Experimentally, ReB2 (P63/mmc) has a = 2.899, c = 7.475 Å (powder, 300 K, X-ray diffraction).
Task: estimate the r²SCAN result for hexagonal rhenium diboride.
Answer: lattice parameter along the a axis 2.902 angstrom

As measured, ErPt3 (Pm-3m) has a = 4.05 Å (ordered Cu3Au type).
Task: estimate the LDA result for L12 ErPt3.
Answer: lattice parameter along the a axis 4.006 angstrom

Experiment gives Li2ZnSnSe4 (Pc) a = 6.685, b = 7.03 Å (single crystal, 296 K, single-crystal X-ray diffraction, on the paper's own axes).
Q: What does LDA give for wurtz-kesterite Li2ZnSnSe4?
A: The lattice parameter along the a axis is 6.596 angstrom, the cell length b is 6.930 angstrom, the lattice constant c is 10.502 angstrom and the lattice angle β is 128.87 degrees.

Experimentally, SrClF (P4/nmm) has a = 4.126, c = 6.958 Å.
Q: What does PBE give for matlockite-type strontium fluoride chloride?
A: The lattice parameter along the a axis is 4.166 angstrom and the lattice constant c is 7.055 angstrom.